First-principles data

formula; space group; method; V/N [Å³ per atom]; expt.
anti-CdCl2-type dicesium oxide; R3̄m; MS2; 35.0; volume 33.10 Å³/atom (diffraction)